silicon(IV) oxide (SiO2) [Ama2] was studied in r2SCAN, where its formation energy equals -3.05 eV/atom. In experiments on SiO2 (α-tridymite), the formation enthalpy is -909.06 kJ/mol (298 K).
Mg2NiAlO5 [Ima2] was studied in PBE+U, where its largest spin moment on one atom equals 1.330 μB.
Within rev-vdW-DF2, WSnSe4 [P-6m2] ((0001) biaxial strain, ε = -2.4%) is found to have a density of states within about 0.2 eV of the Fermi level of 0.434 states/eV per atom and a mean in-plane stress, positive in tension of -1.394 GPa.
BaInAs [I4_1md] was studied in PBE, where its density of states within about 0.2 eV of the Fermi level equals 0.350 states/eV per atom.
Within PBEsol, RuCoAl2 [P4/mmm] ([110] axis strained uniaxially by +2%) is found to have a density of states within about 0.2 eV of the Fermi level of 0.605 states/eV per atom, a mean Fermi velocity of 3.984 10⁵ m/s, an energy relative to the unstrained cell of 3.622 meV/atom and a uniaxial stress, positive in tension of 4.703 GPa.
Within PBEsol, In3P2As [P3m1] is found to have a density of 5.062 g/cm³, a mean distance to the nearest neighbour of 2.560 Å, a lattice constant a of 4.206 Å, a lattice constant c of 10.31 Å and a mean distance from the In site to its 4 nearest neighbours of 2.576 Å.
Ca2SrPBi [P4/mmm] was studied in WC (remark: doubtful), where its density of states within about 0.2 eV of the Fermi level equals 0.054 states/eV per atom.
In3AlGa2P6 [P31m] ((0001) biaxial strain, ε = -2%) was studied in HSE06@PBE, where its theoretical smallest direct gap equals 1.878 eV.
Within HSE06@PBE, WMoO6 [P4cc] (-2.4% biaxial strain in the (001) plane) is found to have a theoretical smallest direct gap of 2.632 eV.
W2Mo2S5Se3 [Pm] ([100] axis strained uniaxially by -2.4%) was studied in PBE+D3(BJ), where its volume equals 18.1 Å³/atom.
Sc2HfSiO7 [Cm] was studied in SevenNet-l3i5 (machine-learned potential), where its shear modulus (Hill average) equals 43.84 GPa, its Young's modulus (Hill average) equals 117.5 GPa, its Poisson's ratio (Hill average) equals 0.340, its longitudinal speed of sound in a polycrystal equals 6.260 km/s, its transverse speed of sound in a polycrystal equals 3.079 km/s and its elastic Debye temperature equals 434.1 K.
Within WC, MnFePt3Ni3 [P4mm] is found to have a magnetic moment of 1.19 μB/atom.
ordered Ti0.5Zr0.5O2 [R-3m] was studied in PBEsol, where its density equals 5.651 g/cm³, its mean distance to the nearest neighbour equals 2.084 Å, its lattice constant a equals 3.510 Å, its lattice constant c equals 16.77 Å and its mean distance from the Ti site to its 8 nearest neighbours equals 2.097 Å. In the lab, Ti0.5Zr0.5O2 (orthorhombic, Pbcn) shows a density of 5.15 g/cm³ (theoretical density from unit cell).
Within LDA, Al3P2As [P3m1] (+0.8% biaxial strain in the (0001) plane) is found to have a volume of 21.1 Å³/atom.
Within PBEsol, Al2AsSb [P-4m2] (-2% uniaxial strain along [110]) (remark: without LO-TO splitting) is found to have a highest zone-center phonon of 360 cm-1.
Within PBE, NbW2MoS8 [P3m1] (remark: doubtful: it includes the strain energy of another functional's geometry) is found to have a formation energy of -0.90 eV/atom.
AlTaP2Cl2 [P2/m] was studied in PBE, where its theoretical band gap equals 0.00 eV.
Within PBEsol+D3, Ga8SnGeO16 [P-1] (-1% biaxial strain in the (010) plane) is found to have a theoretical smallest direct gap of 2.253 eV.
Within PET-OMat-S (machine-learned potential), Hf4In2CN [P-3m1] is found to have a volume of 17.4 Å³/atom.
NbWMoSi6 [Fmm2] was studied in PET-MAD-S 1.6 (machine-learned potential) (remark: without LO-TO splitting), where its highest zone-center phonon equals 411 cm-1.
wurtzite InP [P63mc] was studied in PBEsol, where its shear modulus (Hill average) equals 31.94 GPa, its Young's modulus (Hill average) equals 82.60 GPa and its energy relative to the zinc blende structure equals 5.37 meV/atom. In experiments on InP (F-43m), the shear modulus is 34 GPa and the Young's modulus is 89 GPa.
Cu2FeF6 [P4_2/mnm] was studied in PBE+U, where its magnetic moment equals 0.67 μB/atom.
Within PBEsol, TaMn2 Laves phase is found to have a lowest optical phonon at the zone centre (negative if imaginary) of 78.94 cm⁻¹.
Ge5Si [P3m1] ((0001) biaxial strain, ε = +1%) was studied in PET-MAD-S 1.6 (machine-learned potential), where its lowest optical phonon at the zone centre (negative if imaginary) equals 56.98 cm⁻¹.
Within PBE, CrTaNb4N6 [P3m1] (in the TiTaNb4N6 lattice) is found to have a mean distance to the nearest neighbour of 2.212 Å and a mean distance from the Cr site to its 6 nearest neighbours of 2.143 Å.
Within PET-MAD-S 1.6 (machine-learned potential), MgCu2-type SrPt2 (in the BaPt2 lattice) is found to have a shear modulus (Hill average) of 50.97 GPa, a Young's modulus (Hill average) of 128.9 GPa, an elastic constant C11 of 147.8 GPa, an elastic constant C12 of 62.84 GPa, an elastic constant C44 of 57.59 GPa and a Poisson's ratio (Hill average) of 0.264.
YGaAl2N4 [P3m1] (in the InGaAl2N4 lattice) was studied in GW (G₀W₀@PBE), where its theoretical band gap equals 3.17 eV.
CuScO2 [P4/mmm] was studied in PBEsol, where its density of states within about 0.2 eV of the Fermi level equals 0.287 states/eV per atom and its mean Fermi velocity equals 5.313 10⁵ m/s.
IrNi2AgAl4 [P4/mmm] was studied in PET-OMat-S (machine-learned potential), where its elastic constant C44 equals 85.96 GPa.
Ti2W3 [Fmmm] ((010) biaxial strain, ε = -2.25%) was studied in PBE+D3(BJ), where its density of states within about 0.2 eV of the Fermi level equals 1.053 states/eV per atom, its energy relative to the unstrained cell equals 18.62 meV/atom and its mean in-plane stress, positive in tension equals -8.737 GPa.
Within PBEsol, gamma-zirconium monohydride [P4_2/mmc] is found to have a volume of 12.7 Å³/atom. Measurements on it find a volume of 13.01 Å³/atom (diffraction).
3C-SiC [F-43m] was studied in r2SCAN+rVV10 (remark: doubtful: it includes the strain energy of another functional's geometry), where its formation energy equals -0.36 eV/atom. When it is measured, the formation enthalpy is -65.3 kJ/mol (cubic, beta, 298.15 K).